Simulation summary

| Compound | Space group | Case | lab value | Theory | Result |
|---|---|---|---|---|---|
| LiCuSc2Se4 | P2_1/m | (100) face | - | r2SCAN | surface energy per unit area 0.50 J/m2 |
| TlGa26SbAs26 | F-43m | - | - | r²SCANh | average volume per atom 23.1 Å3/atom |
| platinum | P6_3/mmc | - | Pt (Fm-3m): volume 15.09 Å³/atom (diffraction) | LDA | average volume per atom 14.8 Å3/atom |
| α-Sm2S3 | Pnma | (100) surface | - | the study of adsorption in HSE06+D4 (starting from r²SCAN's structures) | adsorption energy E_ads of CO calculated using HSE06 with the D4 dispersion correction -0.52 eV |
| Ni2CuAl | Fm-3m | (110) surface | - | r2SCAN | work function φ 4.90 eV |
| Bi2RuSbO6(SeO4)2 | P-31c | - | - | r²SCAN+rVV10 | bulk modulus 32 GPa |
| Cs30CdGe32 | P2 | - | - | HSEsol | computed band gap 1.47 eV |
| wurtzite AlP | P63mc | - | - | the study of doping limits (r²SCAN, against HSE06's band edges) | Fermi-level limit for hole doping, measured upward from the top of the valence band -0.32 eV; n-type Fermi-level pinning position below the conduction band edge -0.51 eV |
| ordered Hf0.8Ti0.2C | I4/m | - | - | r2SCAN | net magnetic moment μ 0.00 Bohr magnetons per atom |
| Th4O7 | Fd-3m | - | - | r²SCAN+rVV10 | average volume per atom 15.8 Å3/atom |
| AuGa2AlAs2Te2 | P-4m2 | - | - | r²SCAN+rVV10 | density 6.13 g/cm^3; cohesive energy 3.43 eV per atom; DOS at E_F 0.003 per eV per atom |
| LiRh4In5 | C2/m | (101) face | - | r²SCAN+rVV10 | surface energy per unit area 1.36 J/m2 |
| Ag2HgSnTe4 | P-42m | - | - | PBEsol | shear modulus 12 GPa; E-modulus 33 GPa |
| KCu4TeS2 | P4/mmm | - | - | r2SCAN | average volume per atom 18.9 Å3/atom |
| CsIr2As2 | I4/mmm | - | - | r²SCAN+rVV10 | density 9.41 g/cm^3; formation energy ΔE_cp relative to the most competing phases -106 meV per atom; cohesive energy 4.97 eV per atom; DOS at E_F 0.25 per eV per atom |
| LiAsN2 | I-42d | - | - | r²SCAN+rVV10 | average volume per atom 10.8 Å3/atom |